C in Fd-3m | DFT (LDA) | Hill shear modulus: 547.1 GPa | Young's modulus (Voigt–Reuss–Hill average): 1184 GPa | C11: 1112 GPa | C12: 152.1 GPa | C44: 597.2 GPa; vs expt.: shear modulus 534.3 GPa (diamond, Brillouin scattering), Young's modulus 1141 GPa (diamond), C11 1076 GPa (diamond, single crystal, 298 K, adiabatic), C12 125 GPa (diamond, 300 K), C44 576 GPa (cubic, single crystal)
Ba2HfNbO6 in P4/mmm | PET-MAD-S 1.6 (machine-learned potential) | Hill shear modulus: 104.3 GPa | Young's modulus (Voigt–Reuss–Hill average): 259.2 GPa | C11: 337.2 GPa | C12: 78.71 GPa | C13: 87.71 GPa | C33: 329.3 GPa
Ba2PbZr3O9 in P4/mmm | SevenNet-0 (machine-learned potential) | Hill shear modulus: 78.97 GPa | Young's modulus (Voigt–Reuss–Hill average): 202.3 GPa | C11: 282.5 GPa | C12: 91.57 GPa | C13: 88.42 GPa | C33: 283.4 GPa
ZrTiCN in P4/mmm | MACE-MPA-0 (machine-learned potential) | Hill shear modulus: 166.4 GPa | Young's modulus (Voigt–Reuss–Hill average): 409.0 GPa | C11: 491.0 GPa | C12: 189.2 GPa | C13: 108.3 GPa | C33: 478.7 GPa; vs expt.: ZrTiCN (alloy, Fm-3m): Young's modulus 430 GPa (sound velocity)
Nb2RuCu in P4/mmm | PET-OMat-S (machine-learned potential) | Hill shear modulus: 56.02 GPa | Young's modulus (Voigt–Reuss–Hill average): 153.0 GPa | C11: 255.1 GPa | C12: 146.7 GPa | C13: 173.9 GPa | C33: 208.5 GPa
GaAlPSb in Pmm2 | DFT-PBEsol | Hill shear modulus: 37.14 GPa | Young's modulus (Voigt–Reuss–Hill average): 93.81 GPa | Poisson's ratio from the Hill-averaged bulk and shear moduli: 0.263 | empirically predicted hardness HV: 5.608 GPa | longitudinal wave speed cL in a polycrystal: 5.209 km/s
In2GaAlSe6 in P-6m2 | DFT-PBEsol (remark: doubtful) | Hill shear modulus: 19.35 GPa | Young's modulus (Voigt–Reuss–Hill average): 52.80 GPa | C11: 86.14 GPa | C12: 69.28 GPa | C13: 37.37 GPa | C33: 122.3 GPa
LaBiAl2O6 in Fm-3m | DFT-PBEsol | Hill shear modulus: 131.7 GPa | Young's modulus (Voigt–Reuss–Hill average): 325.8 GPa | C11: 349.9 GPa | C12: 134.7 GPa | C44: 150.7 GPa
Ag2ClI in R-3m | PET-OMat-S (machine-learned potential) | Hill shear modulus: 7.80 GPa | Young's modulus (Voigt–Reuss–Hill average): 21.90 GPa | C11: 53.27 GPa | C12: 36.20 GPa | C13: 30.37 GPa | C33: 47.32 GPa
Mg2SnSiO6 in R3 | rigid-ion Morse (force field) | Hill shear modulus: 74.29 GPa | Young's modulus (Voigt–Reuss–Hill average): 193.5 GPa | C11: 328.5 GPa | C12: 140.4 GPa | C13: 76.68 GPa | C33: 252.6 GPa
MnCoCl2Br2 in C2/m | rVV10 (remark: not the ground state) | Hill shear modulus: 10.95 GPa | Young's modulus (Voigt–Reuss–Hill average): 28.50 GPa | maximum atom-resolved spin moment: 4.315 Bohr magnetons
HfWSi4 in Cmmm | MACE-MPA-0 (machine-learned potential) | Hill shear modulus: 119.9 GPa | Young's modulus (Voigt–Reuss–Hill average): 292.1 GPa | Poisson's ratio from the Hill-averaged bulk and shear moduli: 0.218 | longitudinal wave speed cL in a polycrystal: 6.067 km/s | vt (polycrystal): 3.642 km/s | Debye temperature from elastic wave velocities: 491.5 K
Sn2ZrTiO6 in R3m | MACE-MPA-0 (machine-learned potential) | Hill shear modulus: 20.03 GPa | Young's modulus (Voigt–Reuss–Hill average): 56.23 GPa | ΔE relative to P4/mmm: -124.6 meV per atom | Poisson's ratio from the Hill-averaged bulk and shear moduli: 0.404 | longitudinal wave speed cL in a polycrystal: 4.762 km/s | vt (polycrystal): 1.914 km/s
Bi2Te3 in R-3m | GFN1-xTB (tight binding) | Hill shear modulus: 18.43 GPa | Young's modulus (Voigt–Reuss–Hill average): 50.39 GPa | C11: 90.25 GPa | C12: 37.90 GPa | C13: 58.38 GPa | C33: 80.00 GPa; vs expt.: shear modulus 18 GPa (polycrystal, 300 K, resonant ultrasound), Young's modulus 32.4 GPa (single crystal, bulk, nanoindentation), C11 68.5 GPa (280 K, ultrasound), C12 21.8 GPa (280 K, ultrasound), C13 27.04 GPa (single crystal, 300 K, sound velocity), C33 47.7 GPa (280 K, ultrasound)
AuCuNiSn in Pmn21 | MACE-MPA-0 (machine-learned potential) | Hill shear modulus: 28.02 GPa | Young's modulus (Voigt–Reuss–Hill average): 78.05 GPa | Poisson's ratio from the Hill-averaged bulk and shear moduli: 0.393 | longitudinal wave speed cL in a polycrystal: 3.674 km/s | vt (polycrystal): 1.544 km/s | Debye temperature from elastic wave velocities: 208.7 K
Co7PtPd6 in P4/mmm | EAM (force field) | Hill shear modulus: 64.27 GPa | Young's modulus (Voigt–Reuss–Hill average): 173.8 GPa | C11: 299.6 GPa | C12: 120.0 GPa | C13: 172.9 GPa | C33: 230.7 GPa
MnCoNi in I4mm | MACE-MPA-0 (machine-learned potential) | Hill shear modulus: 84.49 GPa | Young's modulus (Voigt–Reuss–Hill average): 200.6 GPa | C11: 220.6 GPa | C12: -11.59 GPa | C13: 87.52 GPa | C33: 230.9 GPa
Si | SCC-DFTB (tight binding) | Hill shear modulus: 61.96 GPa | Young's modulus (Voigt–Reuss–Hill average): 153.5 GPa | ΔE relative to Cmcm: -128.9 meV per atom | Poisson's ratio from the Hill-averaged bulk and shear moduli: 0.238 | empirically predicted hardness HV: 9.356 GPa; vs expt.: shear modulus 68.1 GPa (treated as isotropic solid), Young's modulus 169 GPa (diamond, 298 K, in the (111) plane), Poisson's ratio 0.28 (298 K), microindentation hardness 1100 kgf/mm² (293 K, as cast)
CoNi2Cu in P2/m | EAM (force field) | Hill shear modulus: 75.69 GPa | Young's modulus (Voigt–Reuss–Hill average): 197.5 GPa | Poisson's ratio from the Hill-averaged bulk and shear moduli: 0.304 | longitudinal wave speed cL in a polycrystal: 5.496 km/s | vt (polycrystal): 2.913 km/s | Debye temperature from elastic wave velocities: 433.7 K
BAl3P2As2 in P3m1 | GFN1-xTB (tight binding) | Hill shear modulus: 37.08 GPa | Young's modulus (Voigt–Reuss–Hill average): 96.68 GPa | C11: 134.2 GPa | C12: 59.80 GPa | C13: 43.30 GPa | C33: 179.2 GPa
Zr4Co4Sb3P in P-43m | PET-OMat-S (machine-learned potential) | Hill shear modulus: 81.88 GPa | Young's modulus (Voigt–Reuss–Hill average): 202.2 GPa | C11: 265.3 GPa | C12: 57.91 GPa | C44: 69.86 GPa | Poisson's ratio from the Hill-averaged bulk and shear moduli: 0.235
SnGe4SiN8 in R3m | PET-OMAD-S (machine-learned potential) | Hill shear modulus: 156.2 GPa | Young's modulus (Voigt–Reuss–Hill average): 382.6 GPa | C11: 480.8 GPa | C12: 141.3 GPa | C13: 71.05 GPa | C33: 555.7 GPa
FePt5 in P-3m1 | SevenNet-l3i5 (machine-learned potential) | Hill shear modulus: 68.47 GPa | Young's modulus (Voigt–Reuss–Hill average): 184.9 GPa | C11: 363.1 GPa | C12: 188.3 GPa | C13: 121.5 GPa | C33: 290.1 GPa
VCo2 in P-3m1 | PET-OMat-S (machine-learned potential) | Hill shear modulus: 30.80 GPa | Young's modulus (Voigt–Reuss–Hill average): 87.38 GPa | C11: 248.7 GPa | C12: 146.9 GPa | C13: 120.9 GPa | C33: 338.1 GPa
Fe2Pt3Co3 in P4mm | MACE-MPA-0 (machine-learned potential) | Hill shear modulus: 93.50 GPa | Young's modulus (Voigt–Reuss–Hill average): 245.6 GPa | C11: 306.9 GPa | C12: 170.2 GPa | C13: 182.3 GPa | C33: 289.2 GPa
MnRu2Co in P3m1 | PET-OMat-S (machine-learned potential) | Hill shear modulus: 145.8 GPa | Young's modulus (Voigt–Reuss–Hill average): 367.2 GPa | C11: 465.3 GPa | C12: 160.4 GPa | C13: 141.2 GPa | C33: 473.1 GPa
TaNbP2 in Pm | PET-OMAD-S (machine-learned potential) | Hill shear modulus: 54.58 GPa | Young's modulus (Voigt–Reuss–Hill average): 147.4 GPa | Poisson's ratio from the Hill-averaged bulk and shear moduli: 0.350 | longitudinal wave speed cL in a polycrystal: 5.451 km/s | vt (polycrystal): 2.618 km/s | Debye temperature from elastic wave velocities: 337.5 K
Ti2TaAl5 in Pmm2 | PET-OMAD-S (machine-learned potential) | Hill shear modulus: 73.16 GPa | Young's modulus (Voigt–Reuss–Hill average): 181.5 GPa
Pb3Ge5 in P3m1 | PET-OMat-S (machine-learned potential) (remark: doubtful: it relaxed to a cell whose proportions differ from the given one's by over 8%) | Hill shear modulus: 12.63 GPa | Young's modulus (Voigt–Reuss–Hill average): 34.29 GPa | C11: 51.91 GPa | C12: 24.60 GPa | C13: 38.35 GPa | C33: 73.22 GPa
Al4P3As in R3m | PET-OMAD-S (machine-learned potential) | Hill shear modulus: 40.74 GPa | Young's modulus (Voigt–Reuss–Hill average): 104.3 GPa | C11: 141.4 GPa | C12: 52.27 GPa | C13: 43.19 GPa | C33: 150.6 GPa
rock-salt PbSe in Fm-3m | GFN1-xTB (tight binding) | Hill shear modulus: 48.78 GPa | Young's modulus (Voigt–Reuss–Hill average): 125.3 GPa | C11: 289.7 GPa | C12: 0.47 GPa | C44: 18.60 GPa | Poisson's ratio from the Hill-averaged bulk and shear moduli: 0.284; vs expt.: shear modulus 25.3 GPa (300 K, ultrasonic pulse-echo), Young's modulus 66.9 GPa (clausthalite), C11 123.7 GPa (rock salt, 298 K), C12 19.3 GPa (rock salt, 298 K), C44 15.9 GPa (300 K), Poisson's ratio 0.27 (polycrystal)
HfPtSe4 in P2/m | PET-OMAD-S+D3(BJ) (machine-learned potential) | Hill shear modulus: 25.43 GPa | Young's modulus (Voigt–Reuss–Hill average): 65.11 GPa